First-principles data

crystal & space group & system & theory & remark & result & measured \\
\hline
ZrHfO$_{4}$ & P-4m2 & - & BLYP & - & volume per atom 11.9 Å³ per atom & - \\
Ag$_{2}$P & P6/mmm & - & GGA-PBE & - & formation energy per atom 0.41 eV/atom & - \\
GeSnSe4 & - & sheet, +1.6% biaxial strain in its plane & DFT-LDA & - & valence band maximum below the vacuum level 6.04 eV & - \\
Al$_{2}$NP & R3m & (0001) biaxial strain, ε = +2% & r²SCAN+rVV10 & - & E$_{strain}$ 9.116 meV atom⁻¹; mean in-plane normal stress in the tension-positive convention 4.834 GPa & - \\
NbSi & Cmmm & - & optB88-vdW & - & DOS within ~0.2 eV of E$_{F}$ 0.551 states/eV per atom; mean Fermi velocity ⟨v$_{F}$⟩ 6.986 10⁵ m/s & - \\
Si$_{2}$CN$_{4}$ & Aea2 & (001) biaxial strain, ε = +2% & GGA-PBE & - & longest Si bond length in the first coordination shell 1.765 angstrom; relative change in the (001) interplanar spacing -1.086 % & - \\
S & Cmmm & - & BLYP & - & volume per atom 18.8 Å³ per atom & S (Fddd): volume = 25.52 Å³/atom (diffraction) \\
CdZnS2 & P3m1 & +1% biaxial strain in the (0001) plane & DFT-LDA & - & m$_{h}$* (harmonic average over directions) 0.348 m_0 & - \\
NiCoAl & P3m1 & lattice parameters set to FeCoNi values & revTPSS & - & DOS within ~0.2 eV of E$_{F}$ 1.037 states/eV per atom; mean Fermi velocity ⟨v$_{F}$⟩ 2.717 10⁵ m/s; spin polarisation of the electronic states near the Fermi level -58.06 %; highest spin moment of any atom 1.256 μB & - \\
GeSiO$_{4}$ & Cc & (001) biaxial strain, ε = -0.8% & GGA-PBE & doubtful & m$_{h}$* (harmonic average over directions) 4.342 m_0 & - \\
TaHfVC$_{3}$ & P-3m1 & - & rev-vdW-DF2 & - & DOS within ~0.4 eV of E$_{F}$ 0.339 states/eV per atom & - \\
WMoN2 & Pmm2 & -0.75% uniaxial strain along [100] & vdW-DF-cx & - & DOS within ~0.2 eV of E$_{F}$ 0.517 states/eV per atom; mean Fermi velocity ⟨v$_{F}$⟩ 5.549 10⁵ m/s; E$_{strain}$ 0.989 meV atom⁻¹; uniaxial normal stress (compression negative) -4.289 GPa & - \\
Bi$_{2}$LiKO$_{6}$ & R3 & - & GGA-PBE & doubtful: the gap is so narrow that the bands may be inverted & m$_{h}$* (harmonic average over directions) 3.251 m_0 & - \\
θ-Al2O3 & C2/m & at 7.5 GPa & mBJ & - & calculated electronic band gap 6.74 eV & Al2O3 (θ, C2/m) at ambient pressure: band gap = 7.4 eV \\
ZrS2 & P-3m1 & - & GGA-PBEsol & - & m$_{h}$* (harmonic average over directions) 0.597 m_0 & - \\
MnCo3 & P4/mmm & - & PET-OMat-S (machine-learned potential) & without LO-TO splitting & ω$_{max}$(Γ) 260 cm⁻¹ & - \\
diamond cubic Si & Fd-3m & - & r²SCAN & - & calculated electronic band gap 0.77 eV & band gap = 1.1 eV (diamond cubic) \\
Ni$_{2}$ScSi$_{2}$ & I4/mmm & - & GGA-PBEsol & - & density ρ 5.348 g/cm^3; avg. NN distance r$_{NN}$ 2.382 angstrom; lattice constant a 3.776 angstrom; c 9.517 angstrom; ⟨d$_{NN}$⟩ (Sc site, 18-fold coordination) 3.043 angstrom & a = 3.806, c = 9.579 Å (tetragonal) \\
AlGaN$_{2}$ & P3m1 & under uniaxial strain of -1.5% in the [0001] direction & HSE06@PBE & - & calculated lowest direct bandgap 3.966 eV & - \\
CdSeO4 & Cmcm & +1.5% uniaxial strain along [100] & GGA-PBE & - & volume per atom 15.2 Å³ per atom & - \\
fcc Au & - & under uniaxial strain of +0.8% in the [001] direction & GGA-PBE & - & volume per atom 18.2 Å³ per atom & unstrained Au (Fm-3m): volume = 16.88 Å³/atom (293 K, diffraction) \\
Zn$_{3}$MgO$_{4}$ & P3m1 & (0001) biaxial strain, ε = +0.5% & DFT-LDA & - & volume per atom 11.6 Å³ per atom & - \\
AlBiY$_{2}$O$_{6}$ & Fm-3m & - & PET-OMat-S (machine-learned potential) & without LO-TO splitting & ω$_{max}$(Γ) 816 cm⁻¹ & - \\
SnRbCsF$_{6}$ & P3m1 & +2% (10-10) biaxial strain, out-of-plane dimension fixed & PBE0@PBE & - & calculated lowest direct bandgap 8.548 eV & - \\